formula, symmetry, case, method, remark, result, observed
BiO2, C2/c, -0.8% uniaxial strain along [100], hybrid DFT (HSE06), -, frequency of the lowest Γ-point optical mode (negative values denote imaginary frequencies) 59.01 1/cm, -
monoclinic Mg3 S2 Se2 Zn1, No. 5, -, DFT (r2SCAN), -, formation energy from the elements -1.39 eV per atom, -
tetragonal Ni1 Ta7, No. 123, -, hybrid DFT (HSE06), -, density of electronic states g(E) within roughly 0.2 eV on either side of the Fermi level 0.592 states/eV per atom, -
orthorhombic Mg1 O5 V2, No. 63, -, DFT (r2SCAN), -, magnetic moment 0.25 Bohr magnetons per atom, -
tetragonal Pd5 Ti3, No. 123, biaxially strained by +1.5% in the (001) plane, HISS, -, density of electronic states g(E) within roughly 0.2 eV on either side of the Fermi level 0.380 states/eV per atom; strain energy 5.612 meV per atom; average in-plane stress (tensile positive) 3.897 GPa, -
A15 Ta3Au, -, -, HSE12, -, volume per atom 17.7 Å³/atom, volume = 17.78 Å³/atom (diffraction)
Ga3In2Bi3Sb2, C2, -, r2SCAN+SOC, doubtful: it includes the strain energy of another functional's geometry, formation energy from the elements -0.10 eV per atom, -
hexagonal Ge1 Pt1 Ti1, No. 187, -, DFT (r2SCAN), -, "D_calc 11.39 g cm⁻³; mean nearest-neighbor separation 2.613 Å; lattice parameter a 4.306 Å; lattice parameter c 2.867 Å; ⟨dNN⟩ (Pt site, 3-fold coordination) 2.486 Å", -
trigonal Ga3 In3 N8 Sc2, No. 156, -, hybrid DFT (HSE06), -, theoretical band gap Eg 1.62 eV, -
tetragonal Ca4 O5 Zn1, No. 79, shear strain of +5.4% between the [001] and [110] directions, DFT (PBEsol), -, strain energy 8.280 meV per atom; shear stress σs 3.832 GPa, -
monoclinic Br6 Mg1 V2, No. 12, using the MgV2Cl6 cell parameters, r2SCAN+D3(BJ), -, magnetic moment 0.67 Bohr magnetons per atom, -
tetragonal B1 Ir1 Ni2 Zn1, No. 123, -, OFR2, -, density of electronic states g(E) within roughly 0.2 eV on either side of the Fermi level 0.247 states/eV per atom, -
cubic F3 H1 Li4, No. 221, -, DFT (PBEsol), -, stiffness matrix element C44 57.70 GPa; polycrystalline Poisson's ratio ν (Hill average) 0.188; isotropic aggregate VP 7.562 km s⁻¹; transverse sound velocity vt of the polycrystalline aggregate 4.686 km s⁻¹; Debye temperature from elastic constants 767.3 K, -
monoclinic Ca1 Pb1 Sn2 Te4, No. 10, -, PET-OMAD-S (machine-learned potential), -, GH 22.08 GPa; Hill-averaged Young's modulus 56.03 GPa; polycrystalline Poisson's ratio ν (Hill average) 0.269; isotropic aggregate VP 3.293 km s⁻¹; transverse sound velocity vt of the polycrystalline aggregate 1.851 km s⁻¹; Debye temperature from elastic constants 193.0 K, -
cubic Co2 Mn1, No. 227, -, DFT (r2SCAN), -, density of electronic states g(E) within roughly 0.2 eV on either side of the Fermi level 0.813 states/eV per atom; spin polarization near the Fermi level -64.48 %; largest on-site spin moment 3.827 Bohr magnetons, -
ZrPtSSe3, P3m1, +2.25% biaxial strain in the (0001) plane, r2SCAN+D3(BJ), -, frequency of the lowest Γ-point optical mode (negative values denote imaginary frequencies) 27.45 1/cm, -
cubic cesium aluminum hydride, No. 216, -, DFT-LDA, doubtful, hole effective mass (harmonic mean over directions) 1.757 m_0, -
rhombohedral Mo1 S4 Ti1, No. 160, -2.4% [1-100] uniaxial strain, HSE06+D3(BJ), -, density of electronic states g(E) within roughly 0.2 eV on either side of the Fermi level 0.119 states/eV per atom; strain energy 6.266 meV per atom; longitudinal stress in uniaxial tension (+) or compression (−) -4.919 GPa, -
BSi2As, I-42d, +0.75% biaxial strain in the (001) plane, DFT (r2SCAN), -, strain energy 1.326 meV per atom; average in-plane stress (tensile positive) 1.741 GPa, -
Al5N2SbP2, Cm, -, DFT (PBEsol), -, volume per atom 16.7 Å³/atom, -
orthorhombic Ca3 I3 P1, No. 25, -, DFT (PBEsol), -, volume per atom 38.5 Å³/atom, Ca3 I3 P1 (I4132): volume = 33.35 Å³/atom (diffraction)
BaMgSbH, P3m1, -, hybrid DFT (HSE06), -, theoretical band gap Eg 2.27 eV, -
rhombohedral O9 Se4, No. 148, -, rVV10, -, bulk modulus B 38 GPa, -
PbSiGe2, C2/m, +1% uniaxial strain along [010], DFT (r2SCAN), -, frequency of the lowest Γ-point optical mode (negative values denote imaginary frequencies) 34.18 1/cm, -